PBE predicts that GaAlPSb in I212121 (remark: without LO-TO splitting) has a highest optical phonon frequency at Γ of 369 cm⁻¹.
r2SCAN predicts that SiGe in No. 51 has a theoretical energy gap of 0.6 eV. Measurements on Si0.5Ge0.5 (alloy, amorphous) find an optical gap of 1.45 eV (film, hydrogenated a-Si,Ge:H, about 50 at.% Ge, glow discharge, Tauc plot).
PBEsol predicts that Ruddlesden-Popper Sr2SnO4 in No. 139 (biaxial ε∥ = +1.2%, (100) plane) has a lowest zone-center optical phonon frequency (negative if imaginary) of 73.32 cm⁻¹.
r2SCAN gives KLaTi2O6 in Amm2 (+1% biaxial strain in the (001) plane) a theoretical minimum direct energy gap of 2.630 eV.
LDA predicts that MgTiO3 in No. 99 (at 15 GPa) (remark: doubtful) has an electron band mass of 0.70 m_e.
PBE gives Ag2Cd in Immm (-2.4% biaxial strain in the (001) plane) a mean atomic volume of 19 Å³/atom.
PET-MAD-S 1.6+D3(BJ) (machine-learned potential) gives Mo2S3Se in No. 12 (biaxial ε∥ = -0.8%, (100) plane) a mean atomic volume of 18 Å³/atom.
PBEsol gives Tl2MgZnH6 in No. 225 (biaxial ε∥ = +1.6%, (110) plane) a mean atomic volume of 12 Å³/atom.
HSE06@PBE predicts that GeSi2N4 in No. 6 (biaxial ε∥ = +1.5%, (001) plane) has a theoretical minimum direct energy gap of 5.229 eV.
MACE-MPA-0+D3(BJ) (machine-learned potential) gives Sb2SSeTe in No. 160 a formation energy per atom of -0.3 eV per atom.
PBEsol gives Ta2CS in R-3m (-3.6% biaxial strain in the (10-10) plane, other dimensions held) (remark: without LO-TO splitting) a highest optical phonon frequency at Γ of 792 cm⁻¹.
PBEsol gives GeSiO4 in No. 5 a shortest Si–neighbor distance in the first coordination shell of 1.618 Å and a longest Si–neighbour distance in the first coordination sphere of 1.629 Å.
PBEsol predicts that pre-perovskite PbTiO3 (biaxial ε∥ = -1%, (110) plane) has a cell parameter along the c axis of 3.735 Å, a mass density of 7.046 g cm⁻³, an avg. NN distance rNN of 1.913 Å, a shortest Pb–neighbor distance in the first coordination shell of 2.242 Å, a longest Pb–neighbour distance in the first coordination sphere of 2.557 Å and a relative change in the (110) interplanar spacing of 0.715 %. As measured, unstrained PbTiO3 (macedonite, tetragonal perovskite, P4mm) has a density of 7.82 g/cm³. As measured, unstrained PbTiO3 (I4/m) has a = 12.385, c = 3.82 Å (293 K, diffraction).
PBEsol gives TaBi2SbO10 in No. 99 a lattice parameter a of 5.448 Å, a cell parameter along the c axis of 9.792 Å, a mass density of 5.031 g cm⁻³, an avg. NN distance rNN of 1.953 Å, a shortest O–neighbor distance in the first coordination shell of 1.821 Å and a longest O–neighbour distance in the first coordination sphere of 2.041 Å.
PBE predicts that VMoC in P3m1 (-0.5% biaxial strain in the (11-20) plane) has a N(E) within ~0.2 eV of EF of 0.486 states/eV per atom, a Fermi-surface average of vF of 4.593 10⁵ m/s, a total energy per atom referenced to zero strain of 1.054 meV atom⁻¹ and a mean in-plane stress σ∥ (positive = tensile) of -2.776 GPa.
r2SCAN+D3(BJ) predicts that CuSnO2 in No. 99 (biaxial ε∥ = -2.4%, (001) plane) has a mean atomic volume of 15 Å³/atom.
PBEsol predicts that FeMg3S8 in No. 148 (remark: doubtful: the gap is so narrow that the bands may be inverted) has a directional harmonic mean hole mass ⟨1/mh*⟩⁻¹ of 1.484 m_e.
BLYP predicts that Ca2BiTaO6 in P4/mmm has a mean atomic volume of 16 Å³/atom.
PBE predicts that 2H-AlN has a theoretical energy gap of 4.1 eV. In experiments on it, the band gap is 6.2 eV (wurtzite, 300 K, direct).
HSE06 gives WMoS3Te in No. 11 a theoretical energy gap of 1.1 eV.
PBEsol predicts that Sn6SiO8 in No. 186 has a formation energy per atom of -1.6 eV per atom.
PBE predicts that NbWRh3Co3 in No. 115 has a formation energy per atom of -0.2 eV per atom.
optB88-vdW gives Ga2AlB3N6 in No. 38 (at 6 GPa) a theoretical energy gap of 2.3 eV.
PBE gives RhNiAl2 in No. 123 a N(E) within ~0.2 eV of EF of 0.543 states/eV per atom and a Fermi-surface average of vF of 5.030 10⁵ m/s.
PBE predicts that GaBiO4 in No. 152 (biaxial ε∥ = -1.5%, (0001) plane) has a mean atomic volume of 17 Å³/atom.
PBE gives a two-dimensional structure of HfSe2 a theoretical energy gap of 0.6 eV.
optB88-vdW predicts that Rb3Cl2Br in No. 164 has a bulk modulus K of 21 GPa.
PBEsol gives InNbO2Te2 in No. 4 (uniaxial strain ε = -2% along [001]) a total energy per atom referenced to zero strain of 2.102 meV atom⁻¹ and an applied uniaxial stress (σ > 0 for tension) of -1.504 GPa.
SCAN gives LaYC2I2 in No. 8 (biaxial ε∥ = +3.6%, (001) plane) a N(E) within ~0.2 eV of EF of 0.312 states/eV per atom.
PBE gives IrAl3Cu2 in P4mm (at 1.5 GPa) a mean atomic volume of 14 Å³/atom.
PBE predicts that NbRu4MoC6 in No. 187 has a mean atomic volume of 10 Å³/atom.
MACE-MPA-0 (machine-learned potential) predicts that InAl2AsSb2 in No. 8 has a formation energy per atom of -0.2 eV per atom.